DFT results

Experimentally, Ca2SiO4 (P21/c) has a volume of 12.24 Å³/atom (diffraction). When K2NiF4-type Ca₂SiO₄ is calculated with DFT (r2SCAN), the average volume per atom is 10.6 Å3/atom.
When the (0001) layered LiRhO₂ surface is calculated with r2SCAN+rVV10, the ionisation energy is 2.77 eV.
When orthorhombic Ba₅Te₂O₁₁ (Immm, orthorhombic) is calculated with r2SCAN+rVV10, the average volume per atom is 16.5 Å3/atom.
When tetragonal IrPtSnP (I4mm, tetragonal) is calculated with DFT (r2SCAN), the crystal density is 10.63 g/cm3, the E_compound − E_competing phases is 361 meV per atom, the cohesion energy is 5.13 eV/atom and the D(E_F) is 0.55 per eV per atom.